Formula; Symmetry; Case; Method; Result; measured
LiIO4; P21/c; -; r2SCAN meta-GGA; V/N 14.4 Å3/atom; volume 14.40 Å³/atom (diffraction)
Nb5Pd4P4; No. 87; -; r2SCAN meta-GGA; "root-mean-square displacement of Nb along one axis at 0 K 0.035 Å; root-mean-square displacement of Pd along one axis at 0 K 0.036 Å; root-mean-square displacement of P along one axis at 0 K 0.044 Å"; -
LaGaO3; I4/mcm; electrons; r2SCAN with spin–orbit coupling; "max. power factor/τ (T = 300 K) 3.3 ×10¹⁰ W/(m K² s); max. power factor/τ (T = 600 K) 11 ×10¹⁰ W/(m K² s); max. power factor/τ (T = 900 K) 21 ×10¹⁰ W/(m K² s)"; -
Sr(OH)Cl; No. 186; -; r2SCAN meta-GGA; static k value 6.3; -